Relaxed structures from a DFT study of interstitial Ti in ZrO2 (Pca21)

They can include metastable forms and reference structures, such as a clean host or a free molecule. Learned potentials proposed many of the starting structures, and made any amorphous part.

A periodic cell (O128TiZr64, charge +3, atomic moments summing to 0.9 μB), relaxed in r2SCAN:
193
Lattice="0 10.1442 10.1948 0 10.1442 -10.1948 -10.5722 10.1442 0" pbc="T T T"
O -1.059 10.329 -8.887
O -3.852 15.025 -8.898
O -6.512 15.423 -8.917
O -7.202 18.09 -8.396
O -1.881 12.936 -8.331
Zr -8.088 16.402 -7.686
Zr -3.186 11.335 -7.571
Zr -5.492 14.092 -7.646
Zr -0.138 8.711 -7.493
Ti -0.609 11.544 -7.455
O -9.807 20.532 -6.532
O -1.729 10.227 -6.434
O -4.089 15.045 -6.357
O -6.748 15.444 -6.348
O -6.842 20.4 -6.312
O -0.694 12.881 -6.038
O -8.829 17.67 -6.045
O -6.037 13.045 -5.862
O -0.804 7.902 -5.769
O -3.473 12.393 -5.814
O -3.375 17.416 -5.828
O -6.025 18.058 -5.81
O -8.641 22.523 -5.719
Zr -2.587 8.929 -5.055
Zr -7.778 14.026 -5.108
Zr -2.513 14.05 -5.118
Zr -10.431 16.357 -5.072
Zr -5.126 16.388 -5.084
Zr -5.243 11.383 -5.011
Zr -7.726 19.023 -4.985
Zr -10.423 21.666 -4.68
O -9.108 20.186 -3.867
O -1.205 5.25 -3.805
O -3.866 9.99 -3.785
O -1.203 10.243 -3.823
O -6.513 10.29 -3.782
O -9.139 15.029 -3.813
O -3.826 14.993 -3.81
O -6.495 15.382 -3.8
O -1.242 15.379 -3.827
O -3.836 20.086 -3.799
O -6.449 20.44 -3.768
O -9.154 25.163 -3.808
O -1.69 12.841 -3.529
O -9.783 17.447 -3.355
O -1.923 7.918 -3.263
O -4.515 12.371 -3.254
O -7.153 12.961 -3.35
O -4.559 17.378 -3.271
O -7.17 18.051 -3.271
O -1.919 18.079 -3.302
O -7.159 23.15 -3.298
O -9.733 22.544 -3.047
Zr -8.069 11.307 -2.578
Zr -0.165 3.862 -2.541
Zr -2.8 6.239 -2.533
Zr -5.443 8.934 -2.522
Zr -0.152 8.916 -2.543
Zr -2.796 11.318 -2.542
Zr -5.437 14.037 -2.521
Zr -0.169 14.118 -2.498
Zr -8.078 16.357 -2.528
Zr -2.803 16.414 -2.546
Zr -5.382 19.078 -2.517
Zr -7.973 21.478 -2.492
O -1.425 5.234 -1.265
O -4.05 9.96 -1.26
O -1.409 10.332 -1.283
O -9.353 15.033 -1.271
O -4.064 15.048 -1.262
O -6.713 15.388 -1.258
O -1.428 15.39 -1.275
O -9.327 20.09 -1.303
O -4.032 20.09 -1.255
O -9.334 25.16 -1.258
O -6.703 10.339 -1.242
O -6.67 20.438 -1.248
O -0.717 7.954 -0.751
O -8.628 12.35 -0.788
O -3.343 12.354 -0.768
O -0.726 13.022 -0.754
O -8.654 17.421 -0.76
O -0.721 18.078 -0.761
O -6.017 23.131 -0.773
O -0.718 2.86 -0.73
O -3.355 7.263 -0.726
O -5.984 7.947 -0.731
O -5.999 13.026 -0.725
O -3.348 17.433 -0.729
O -6.003 18.082 -0.72
O -3.358 22.467 -0.724
O -8.626 27.548 -0.738
O -8.585 22.427 -0.642
Zr -10.332 11.296 -0.142
Zr -2.492 3.862 -0.004
Zr -5.114 6.255 -0.007
Zr -7.758 8.963 0.019
Zr -2.492 8.977 -0.002
Zr -5.121 11.32 0.004
Zr -7.756 14.026 0.001
Zr -2.486 14.021 0.029
Zr -10.406 16.432 -0.035
Zr -5.125 16.404 0.011
Zr -7.782 19.111 -0.002
Zr -2.45 19.085 0.015
Zr -10.403 21.467 -0.019
Zr -5.147 21.452 -0.035
Zr -7.762 24.161 0.014
Zr -10.401 26.536 -0.03
O -1.259 5.309 1.248
O -3.857 9.957 1.291
O -9.041 10.058 1.267
O -1.222 10.339 1.265
O -6.456 10.35 1.33
O -3.862 15.035 1.283
O -9.137 15.081 1.263
O -6.504 15.405 1.283
O -1.21 15.406 1.277
O -9.167 20.09 1.266
O -3.906 20.064 1.293
O -6.526 20.49 1.292
O -9.15 25.167 1.281
O -9.834 12.48 1.728
O -4.676 22.561 1.724
O -9.822 27.542 1.712
O -4.585 7.265 1.823
O -1.945 7.966 1.816
O -4.56 12.361 1.79
O -7.234 13.038 1.816
O -1.937 13.035 1.832
O -9.884 17.396 1.819
O -4.581 17.41 1.816
O -7.251 18.101 1.804
O -1.893 18.087 1.818
O -9.893 22.48 1.811
O -7.254 23.208 1.849
Zr -0.128 4.149 2.478
Zr -2.842 6.3 2.543
Zr -0.172 8.97 2.536
Zr -2.816 11.334 2.549
Zr -5.443 14.034 2.543
Zr -0.161 14.031 2.549
Zr -2.826 16.384 2.545
Zr -8.122 21.483 2.536
Zr -5.463 8.954 2.562
Zr -8.043 11.361 2.605
Zr -8.072 16.427 2.561
Zr -5.516 19.075 2.557
O -1.429 5.225 3.817
O -4.127 9.977 3.845
O -1.457 10.328 3.826
O -4.075 15.028 3.83
O -9.37 15.065 3.835
O -6.716 15.394 3.83
O -1.441 15.412 3.836
O -9.401 20.116 3.822
O -9.354 25.244 3.834
O -4.287 20.146 3.896
O -6.813 20.482 3.858
O -6.011 12.979 4.32
O -3.412 17.434 4.317
O -6.059 18.06 4.343
O -0.731 7.943 4.36
O -3.362 12.334 4.375
O -0.714 13.041 4.375
O -8.669 17.416 4.362
O -8.679 22.512 4.353
Zr -2.492 8.968 5.088
Zr -5.128 11.341 5.133
Zr -7.744 14.047 5.114
Zr -2.489 14.021 5.096
Zr -10.414 16.441 5.123
Zr -5.137 16.397 5.09
Zr -7.8 19.099 5.096
Zr -10.426 21.476 5.089
O -1.216 10.325 6.38
O -3.852 15.035 6.383
O -6.486 15.401 6.387
O -9.153 20.098 6.363
O -4.546 12.332 6.917
O -1.92 13.016 6.915
O -9.856 17.39 6.923
O -4.548 17.433 6.881
O -7.209 18.079 6.917
O -9.846 22.466 6.929
Zr -0.166 8.943 7.622
Zr -2.787 11.324 7.645
Zr -5.427 14.035 7.648
Zr -8.059 16.398 7.657
O -1.393 10.325 8.943
O -4.055 15.012 8.944
O -6.69 15.389 8.932
O -9.318 20.061 8.885

A periodic cell (O64TiZr32, charge +4), relaxed in HSE06 with forces of up to 0.15 eV/Å left:
97
Lattice="10.5722 0 0 5.2861 -10.1442 0 5.2861 0 -10.1948" pbc="T T T"
Zr 10.739 -3.845 -10.154
Zr 8.137 -1.19 -10.188
Zr 18.659 -6.352 -10.145
Zr 13.418 -6.281 -10.144
Zr 13.43 -1.194 -10.134
O 20.232 -10.067 -8.895
O 14.72 -9.982 -8.878
O 17.344 -5.287 -8.868
O 12.037 -5.219 -8.871
O 9.379 -4.991 -8.897
O 14.666 -4.859 -8.912
O 12 -0.19 -8.885
O 6.877 -0.137 -8.921
O 16.435 -7.777 -8.575
O 6.111 -2.915 -8.546
O 8.709 -2.337 -8.537
O 11.205 -7.89 -8.411
O 13.873 -7.232 -8.382
O 11.3 -2.864 -8.401
O 14.032 -2.221 -8.403
O 8.59 -7.594 -8.293
Zr 7.776 -3.917 -7.653
Zr 13.054 -8.942 -7.573
Zr 15.633 -6.148 -7.631
Zr 10.523 -6.04 -7.611
Zr 13.054 -3.814 -7.632
Zr 5.249 -1.468 -7.554
Zr 10.249 -1.281 -7.566
Ti 9.794 -8.81 -7.504
Zr 17.586 -8.908 -7.428
O 11.158 -9.827 -6.568
O 8.632 -9.96 -6.54
O 9.128 -4.978 -6.353
O 8.632 -0.139 -6.392
O 11.788 -5.162 -6.307
O 6.466 -5.141 -6.318
O 14.398 -4.862 -6.321
O 16.498 -10.112 -6.249
O 6.946 -2.594 -6.159
O 9.855 -7.446 -6.081
O 15.062 -7.349 -5.992
O 12.37 -2.707 -5.953
O 9.679 -2.394 -5.875
O 12.467 -7.849 -5.784
O 4.46 -2.214 -5.85
O 7.028 -7.791 -5.7
Zr 13.431 -6.267 -5.06
Zr 5.43 -3.863 -5.053
Zr 8.105 -6.228 -5.05
Zr 10.771 -3.856 -5.01
Zr 13.32 -1.214 -5.023
Zr 8.042 -1.393 -4.911
Zr 10.769 -8.703 -4.706
Zr 15.871 -8.712 -4.712
O 6.782 -0.063 -3.868
O 9.443 -10.049 -3.846
O 6.808 -5.216 -3.768
O 12.108 -5.222 -3.77
O 9.427 -4.955 -3.786
O 14.749 -4.942 -3.756
O 12.087 -0.069 -3.796
O 14.698 -10.111 -3.748
O 9.026 -7.49 -3.576
O 14.284 -7.508 -3.494
O 6.272 -2.717 -3.502
O 11.47 -2.796 -3.382
O 3.513 -2.296 -3.378
O 8.84 -2.353 -3.277
O 6.24 -7.833 -3.125
O 11.6 -7.795 -3.15
Zr 5.201 -1.229 -2.57
Zr 7.92 -8.964 -2.541
Zr 13.192 -9.012 -2.479
Zr 10.482 -6.212 -2.467
Zr 7.837 -3.905 -2.456
Zr 13.158 -3.891 -2.498
Zr 10.514 -1.258 -2.491
Zr 5.184 -6.218 -2.419
O 9.237 -10.011 -1.282
O 9.195 -4.937 -1.252
O 1.337 -0.207 -1.299
O 6.593 -0.221 -1.305
O 14.537 -10 -1.206
O 11.852 -5.291 -1.219
O 6.532 -5.217 -1.207
O 3.865 -4.97 -1.217
O 9.826 -7.351 -0.851
O 4.585 -2.28 -0.878
O 1.925 -2.842 -0.828
O 9.866 -2.255 -0.769
O 7.28 -7.952 -0.732
O 12.553 -8.005 -0.72
O 4.57 -7.341 -0.745
O 7.23 -2.843 -0.736
Zr 5.585 -9.016 -0.116
Zr 10.747 -9.025 -0.066
Zr 10.787 -3.91 -0.034

A periodic cell (O64TiZr32, charge +3, net moment 1 μB), relaxed in HSE06 with forces of up to 0.14 eV/Å left:
97
Lattice="10.5722 0 0 5.2861 -10.1442 0 5.2861 0 -10.1948" pbc="T T T"
Zr 13.403 -6.282 -10.163
Zr 8.121 -1.176 -10.177
Zr 13.423 -1.203 -10.153
Zr 18.681 -6.326 -10.149
O 14.699 -9.963 -8.88
O 20.142 -9.997 -8.887
O 17.325 -5.271 -8.888
O 12.016 -5.21 -8.912
O 9.354 -4.875 -8.929
O 14.658 -4.88 -8.918
O 11.981 -0.217 -8.899
O 6.847 -0.099 -8.928
O 16.464 -7.851 -8.507
O 11.276 -7.831 -8.461
O 6.053 -2.904 -8.483
O 8.661 -2.247 -8.451
O 13.885 -7.238 -8.381
O 11.29 -2.871 -8.393
O 13.988 -2.216 -8.388
O 8.671 -7.38 -8.322
Zr 10.462 -6.027 -7.685
Zr 7.758 -3.884 -7.661
Zr 13.07 -8.929 -7.577
Zr 15.662 -6.194 -7.642
Zr 13.05 -3.853 -7.636
Zr 10.319 -1.242 -7.61
Zr 17.875 -8.933 -7.536
Ti 9.911 -8.771 -7.457
Zr 5.167 -1.435 -7.503
O 8.757 -10.084 -6.481
O 11.275 -9.891 -6.533
O 9.129 -4.945 -6.365
O 14.124 -10.109 -6.31
O 6.49 -5.172 -6.339
O 11.776 -5.205 -6.349
O 14.414 -4.877 -6.345
O 11.424 -0.043 -6.3
O 7.008 -2.623 -6.067
O 9.873 -7.432 -6.044
O 15.086 -7.316 -5.945
O 12.417 -2.799 -5.901
O 9.758 -2.319 -5.85
O 17.648 -7.845 -5.802
O 4.481 -2.263 -5.803
O 12.481 -7.878 -5.746
Zr 8.099 -6.258 -5.095
Zr 13.417 -6.261 -5.073
Zr 5.442 -3.907 -5.054
Zr 10.761 -3.883 -5.047
Zr 8.109 -1.319 -4.956
Zr 13.315 -1.217 -5.05
Zr 15.899 -8.84 -4.9
Zr 10.767 -8.742 -4.681
O 6.784 -0.094 -3.853
O 9.425 -10.056 -3.826
O 6.79 -5.263 -3.805
O 12.061 -5.257 -3.788
O 9.385 -4.945 -3.804
O 14.716 -4.936 -3.779
O 12.06 -0.141 -3.797
O 14.711 -10.07 -3.732
O 8.972 -7.483 -3.56
O 14.153 -7.428 -3.416
O 6.15 -2.821 -3.387
O 11.38 -2.868 -3.327
O 3.435 -2.264 -3.303
O 8.755 -2.296 -3.272
O 6.168 -7.893 -3.243
O 11.511 -7.856 -3.079
Zr 7.865 -8.983 -2.572
Zr 13.192 -8.991 -2.464
Zr 5.168 -6.262 -2.484
Zr 10.452 -6.196 -2.477
Zr 7.808 -3.92 -2.499
Zr 13.122 -3.901 -2.504
Zr 10.497 -1.257 -2.496
Zr 5.173 -1.238 -2.543
O 9.206 -9.983 -1.276
O 6.529 -5.231 -1.251
O 9.177 -4.927 -1.262
O 1.31 -0.207 -1.296
O 6.572 -0.215 -1.291
O 14.522 -10.006 -1.207
O 11.833 -5.28 -1.234
O 3.877 -4.955 -1.245
O 7.258 -7.933 -0.802
O 4.575 -7.334 -0.771
O 9.836 -7.309 -0.801
O 1.938 -2.861 -0.774
O 4.589 -2.228 -0.795
O 12.562 -8.008 -0.67
O 7.238 -2.856 -0.738
O 9.869 -2.244 -0.749
Zr 5.568 -9.003 -0.111
Zr 10.737 -9.003 -0.052
Zr 10.777 -3.906 -0.015
Zr 5.472 -3.85 -0.005

A periodic cell (O64TiZr32, charge +2, net moment 2 μB), relaxed in HSE06 with forces of up to 0.14 eV/Å left:
97
Lattice="10.5722 0 0 5.2861 -10.1442 0 5.2861 0 -10.1948" pbc="T T T"
Zr 16.335 -8.966 -10.171
Zr 10.693 -8.935 -10.167
Zr 8.119 -1.333 -10.156
Ti 13.745 -8.709 -9.941
O 12.323 -10.044 -9.033
O 14.897 -10.036 -8.959
O 20.089 -10.028 -8.876
O 12.007 -5.205 -8.918
O 17.296 -5.204 -8.917
O 9.37 -4.881 -8.922
O 14.653 -4.879 -8.934
O 12.21 -0.116 -8.904
O 13.889 -7.315 -8.492
O 6.09 -2.755 -8.485
O 16.657 -7.894 -8.396
O 8.672 -7.284 -8.438
O 11.323 -2.834 -8.42
O 8.687 -2.236 -8.398
O 13.963 -2.238 -8.377
O 11.273 -7.902 -8.34
Zr 15.696 -6.261 -7.677
Zr 18.409 -8.913 -7.575
Zr 10.394 -6.251 -7.641
Zr 7.773 -3.896 -7.636
Zr 13.036 -3.87 -7.617
Zr 5.096 -1.258 -7.565
Zr 10.452 -1.207 -7.619
Zr 12.999 -8.874 -7.37
O 14.39 -10.021 -6.352
O 6.461 -5.265 -6.382
O 11.766 -5.249 -6.362
O 9.107 -4.905 -6.362
O 14.425 -4.909 -6.381
O 11.755 -0.161 -6.373
O 6.438 -0.139 -6.38
O 9.1 -10.003 -6.316
O 15.016 -7.363 -5.986
O 9.785 -7.309 -5.872
O 7.158 -2.86 -5.877
O 12.46 -2.871 -5.851
O 7.165 -7.934 -5.821
O 4.522 -2.241 -5.838
O 9.824 -2.237 -5.847
O 12.394 -7.9 -5.693
Zr 15.98 -8.959 -5.13
Zr 8.077 -6.257 -5.087
Zr 13.376 -6.213 -5.076
Zr 5.439 -3.912 -5.096
Zr 10.703 -3.9 -5.081
Zr 8.075 -1.226 -5.08
Zr 13.338 -1.222 -5.078
Zr 10.653 -8.953 -5.041
O 11.962 -0.191 -3.852
O 9.312 -9.982 -3.787
O 14.634 -9.968 -3.822
O 11.984 -5.268 -3.813
O 6.705 -5.232 -3.828
O 9.352 -4.921 -3.82
O 14.64 -4.907 -3.832
O 6.69 -0.182 -3.843
O 5.99 -7.928 -3.354
O 8.653 -7.294 -3.314
O 13.957 -7.279 -3.326
O 11.287 -2.865 -3.305
O 6.007 -2.843 -3.313
O 3.361 -2.217 -3.296
O 8.65 -2.194 -3.303
O 11.256 -7.981 -3.227
Zr 7.705 -8.971 -2.661
Zr 13.078 -8.974 -2.601
Zr 7.754 -3.85 -2.584
Zr 13.037 -3.9 -2.576
Zr 5.12 -1.188 -2.551
Zr 5.12 -6.267 -2.54
Zr 10.401 -6.289 -2.532
Zr 10.421 -1.168 -2.543
O 14.426 -9.941 -1.254
O 11.774 -5.265 -1.267
O 6.5 -5.194 -1.291
O 3.856 -4.876 -1.287
O 9.176 -4.831 -1.309
O 6.558 -0.225 -1.29
O 1.176 -0.107 -1.296
O 9.071 -9.93 -1.24
O 12.575 -7.89 -0.819
O 7.156 -7.797 -0.838
O 1.921 -2.893 -0.799
O 4.583 -2.195 -0.768
O 9.888 -2.189 -0.757
O 9.781 -7.314 -0.677
O 4.587 -7.239 -0.746
O 7.244 -2.884 -0.737
Zr 13.403 -6.211 -0.007
Zr 8.078 -6.005 -0.049
Zr 5.45 -3.86 0
Zr 10.764 -3.87 -0.021
Zr 8.16 -1.22 0.001

A periodic cell (O64TiZr32, charge +1, net moment 1 μB), relaxed in HSE06 with forces of up to 0.13 eV/Å left:
97
Lattice="10.5722 0 0 5.2861 -10.1442 0 5.2861 0 -10.1948" pbc="T T T"
Zr 16.243 -8.972 -10.183
Zr 10.681 -8.928 -10.175
Zr 10.74 -3.869 -10.187
Zr 13.425 -1.208 -10.191
Zr 8.146 -1.281 -10.149
Ti 13.616 -8.721 -9.985
O 12.223 -10.13 -8.98
O 14.814 -10.028 -8.939
O 20.028 -10.001 -8.887
O 12 -5.22 -8.907
O 17.293 -5.213 -8.914
O 9.367 -4.889 -8.922
O 14.659 -4.873 -8.917
O 12.145 -0.142 -8.906
O 13.892 -7.327 -8.468
O 11.274 -7.899 -8.379
O 16.632 -7.905 -8.401
O 8.66 -7.28 -8.426
O 6.072 -2.786 -8.445
O 11.326 -2.841 -8.408
O 8.698 -2.248 -8.384
O 13.962 -2.221 -8.374
Zr 15.689 -6.264 -7.668
Zr 18.388 -8.928 -7.604
Zr 10.405 -6.249 -7.646
Zr 7.773 -3.895 -7.638
Zr 13.048 -3.875 -7.63
Zr 5.116 -1.219 -7.603
Zr 10.443 -1.206 -7.622
Zr 13.013 -8.917 -7.407
O 6.466 -5.262 -6.376
O 11.771 -5.245 -6.357
O 9.116 -4.901 -6.365
O 14.423 -4.907 -6.37
O 6.446 -0.153 -6.353
O 11.766 -0.168 -6.377
O 9.113 -9.99 -6.337
O 14.404 -10.023 -6.338
O 15.051 -7.344 -5.952
O 9.808 -7.297 -5.871
O 7.191 -2.87 -5.855
O 4.551 -2.228 -5.854
O 7.184 -7.938 -5.837
O 12.481 -2.873 -5.85
O 9.845 -2.23 -5.833
O 12.413 -7.896 -5.724
Zr 15.99 -8.963 -5.134
Zr 8.084 -6.256 -5.099
Zr 13.382 -6.221 -5.072
Zr 5.448 -3.901 -5.092
Zr 10.72 -3.897 -5.08
Zr 8.087 -1.228 -5.06
Zr 13.364 -1.219 -5.097
Zr 10.676 -8.942 -5.049
O 11.98 -0.195 -3.853
O 9.33 -9.985 -3.803
O 14.653 -9.97 -3.81
O 12.005 -5.254 -3.805
O 6.728 -5.232 -3.822
O 9.366 -4.917 -3.821
O 14.666 -4.912 -3.822
O 6.709 -0.17 -3.829
O 5.995 -7.921 -3.39
O 8.666 -7.294 -3.338
O 13.958 -7.279 -3.316
O 11.292 -2.861 -3.3
O 6.024 -2.835 -3.316
O 3.376 -2.224 -3.314
O 8.664 -2.193 -3.282
O 11.269 -7.962 -3.245
Zr 7.711 -8.958 -2.68
Zr 13.076 -8.963 -2.583
Zr 7.763 -3.861 -2.561
Zr 13.047 -3.885 -2.555
Zr 5.139 -6.269 -2.53
Zr 10.399 -6.276 -2.53
Zr 5.128 -1.185 -2.547
Zr 10.435 -1.169 -2.532
O 9.11 -9.927 -1.258
O 14.43 -9.943 -1.257
O 11.77 -5.263 -1.259
O 6.484 -5.174 -1.29
O 3.848 -4.881 -1.28
O 9.181 -4.842 -1.3
O 6.553 -0.221 -1.287
O 1.21 -0.084 -1.284
O 7.079 -7.758 -0.938
O 12.539 -7.898 -0.805
O 4.549 -7.245 -0.75
O 1.913 -2.874 -0.794
O 4.599 -2.208 -0.775
O 9.758 -7.334 -0.708
O 7.249 -2.874 -0.731
O 9.891 -2.172 -0.739
Zr 13.386 -6.221 -0.007
Zr 8.091 -6.087 -0.026
Zr 10.761 -3.864 -0.013

A periodic cell (O64TiZr32), relaxed in HSE06:
97
Lattice="10.5722 0 0 5.2861 -10.1442 0 5.2861 0 -10.1948" pbc="T T T"
Zr 16.11 -8.998 -10.179
Zr 10.726 -3.87 -10.153
Zr 16.031 -3.869 -10.188
Zr 13.412 -1.19 -10.176
Zr 10.676 -8.889 -10.146
Ti 13.397 -8.822 -10.067
Zr 8.143 -1.315 -10.115
O 14.704 -10.013 -8.881
O 19.971 -9.98 -8.875
O 12.001 -5.219 -8.891
O 17.278 -5.225 -8.898
O 9.359 -4.908 -8.905
O 14.65 -4.88 -8.902
O 12.066 -0.173 -8.889
O 6.849 -0.076 -8.894
O 13.918 -7.353 -8.539
O 11.331 -7.88 -8.413
O 16.61 -7.915 -8.416
O 8.67 -7.299 -8.425
O 11.325 -2.85 -8.366
O 6.073 -2.804 -8.423
O 8.717 -2.278 -8.358
O 13.972 -2.211 -8.363
Zr 15.676 -6.279 -7.664
Zr 18.365 -8.946 -7.626
Zr 10.414 -6.254 -7.634
Zr 7.763 -3.912 -7.615
Zr 13.061 -3.865 -7.612
Zr 5.144 -1.179 -7.619
Zr 10.438 -1.202 -7.602
Zr 13.082 -8.969 -7.446
O 6.457 -5.258 -6.363
O 9.121 -4.907 -6.354
O 14.419 -4.92 -6.353
O 9.131 -9.978 -6.339
O 14.434 -10.042 -6.299
O 11.773 -5.237 -6.348
O 6.476 -0.159 -6.321
O 11.789 -0.18 -6.347
O 15.053 -7.369 -5.97
O 7.19 -7.925 -5.877
O 9.829 -7.296 -5.882
O 4.58 -2.221 -5.852
O 12.439 -7.892 -5.772
O 7.221 -2.878 -5.827
O 12.512 -2.868 -5.821
O 9.866 -2.232 -5.809
Zr 16.023 -8.966 -5.109
Zr 10.71 -8.938 -5.056
Zr 8.085 -6.257 -5.101
Zr 13.393 -6.243 -5.06
Zr 5.452 -3.893 -5.069
Zr 10.744 -3.89 -5.063
Zr 13.396 -1.199 -5.073
Zr 8.105 -1.23 -5.022
O 9.38 -9.985 -3.8
O 14.689 -9.972 -3.784
O 6.763 -5.221 -3.807
O 12.03 -5.246 -3.797
O 9.386 -4.899 -3.807
O 14.703 -4.932 -3.799
O 6.745 -0.154 -3.8
O 12.017 -0.189 -3.793
O 6.018 -7.896 -3.433
O 8.697 -7.283 -3.386
O 11.294 -7.937 -3.272
O 13.97 -7.296 -3.316
O 11.306 -2.85 -3.279
O 6.054 -2.818 -3.312
O 3.404 -2.24 -3.309
O 8.698 -2.181 -3.243
Zr 7.76 -8.903 -2.598
Zr 13.076 -8.953 -2.541
Zr 5.166 -6.302 -2.49
Zr 10.39 -6.28 -2.529
Zr 13.064 -3.89 -2.544
Zr 7.769 -3.85 -2.541
Zr 5.138 -1.174 -2.524
Zr 10.47 -1.149 -2.5
O 14.441 -9.959 -1.253
O 6.453 -5.117 -1.28
O 3.82 -4.891 -1.256
O 9.161 -4.856 -1.278
O 6.549 -0.213 -1.264
O 9.167 -10.004 -1.229
O 11.746 -5.266 -1.245
O 1.3 -0.014 -1.198
O 6.955 -7.618 -1.025
O 12.453 -7.902 -0.792
O 9.662 -7.386 -0.811
O 4.454 -7.257 -0.769
O 12.469 -2.882 -0.791
O 4.594 -2.243 -0.762
O 7.255 -2.857 -0.706
O 9.906 -2.158 -0.709
Zr 13.348 -6.241 -0.003
Zr 8.056 -6.115 -0.022

A periodic cell (O64TiZr32, charge +1, net moment 3 μB), relaxed in HSE06 with forces of up to 0.11 eV/Å left:
97
Lattice="10.5722 0 0 5.2861 -10.1442 0 5.2861 0 -10.1948" pbc="T T T"
Zr 16.322 -8.978 -10.158
Zr 10.703 -8.937 -10.188
Zr 10.73 -3.861 -10.187
Zr 8.104 -1.321 -10.174
Ti 13.798 -8.658 -9.96
O 12.311 -10.045 -9.054
O 14.882 -10.03 -8.926
O 20.094 -10.023 -8.885
O 11.983 -5.198 -8.894
O 17.293 -5.205 -8.915
O 9.361 -4.878 -8.915
O 14.653 -4.853 -8.917
O 12.206 -0.13 -8.892
O 6.081 -2.759 -8.486
O 11.287 -7.88 -8.382
O 16.669 -7.89 -8.39
O 8.673 -7.279 -8.432
O 13.934 -7.262 -8.412
O 11.322 -2.827 -8.417
O 8.684 -2.233 -8.403
O 13.961 -2.227 -8.374
Zr 15.695 -6.254 -7.667
Zr 18.41 -8.914 -7.582
Zr 10.398 -6.245 -7.643
Zr 7.767 -3.89 -7.637
Zr 13.042 -3.868 -7.619
Zr 5.101 -1.253 -7.573
Zr 10.451 -1.206 -7.612
Zr 13.008 -8.88 -7.421
O 6.468 -5.249 -6.367
O 11.764 -5.243 -6.355
O 9.106 -4.899 -6.358
O 14.42 -4.897 -6.365
O 11.759 -0.159 -6.37
O 6.44 -0.137 -6.39
O 9.104 -10 -6.326
O 14.393 -10.008 -6.346
O 9.795 -7.305 -5.88
O 15.063 -7.329 -5.934
O 12.462 -2.866 -5.852
O 7.161 -2.846 -5.881
O 7.179 -7.932 -5.835
O 4.53 -2.239 -5.844
O 9.824 -2.233 -5.844
O 12.407 -7.894 -5.72
Zr 15.986 -8.956 -5.126
Zr 10.667 -8.949 -5.051
Zr 8.078 -6.259 -5.083
Zr 13.381 -6.223 -5.075
Zr 5.441 -3.907 -5.083
Zr 10.708 -3.9 -5.077
Zr 8.075 -1.216 -5.081
Zr 13.343 -1.216 -5.082
O 9.332 -9.993 -3.806
O 14.636 -9.972 -3.82
O 11.999 -5.263 -3.811
O 6.721 -5.233 -3.813
O 9.361 -4.924 -3.813
O 14.655 -4.912 -3.818
O 6.698 -0.181 -3.845
O 11.968 -0.2 -3.849
O 5.982 -7.926 -3.376
O 8.659 -7.311 -3.334
O 13.952 -7.282 -3.32
O 11.284 -2.869 -3.307
O 6.009 -2.844 -3.312
O 3.362 -2.23 -3.309
O 8.644 -2.206 -3.309
O 11.265 -7.975 -3.244
Zr 7.702 -8.976 -2.629
Zr 13.077 -8.971 -2.596
Zr 7.758 -3.863 -2.551
Zr 13.039 -3.905 -2.571
Zr 10.415 -1.178 -2.552
Zr 5.129 -6.275 -2.532
Zr 10.387 -6.297 -2.522
Zr 5.113 -1.187 -2.549
O 9.063 -9.988 -1.27
O 14.422 -9.947 -1.257
O 11.764 -5.267 -1.265
O 6.466 -5.18 -1.28
O 3.835 -4.883 -1.278
O 9.157 -4.865 -1.294
O 6.559 -0.231 -1.294
O 1.157 -0.131 -1.301
O 7.12 -7.788 -0.932
O 12.576 -7.889 -0.823
O 12.479 -2.892 -0.802
O 4.575 -2.213 -0.774
O 9.873 -2.204 -0.766
O 9.81 -7.32 -0.702
O 4.575 -7.243 -0.748
O 7.235 -2.873 -0.733
Zr 13.392 -6.22 -0.006
Zr 8.041 -6.079 -0.005
Zr 10.739 -3.886 -0.022
Zr 8.153 -1.216 0
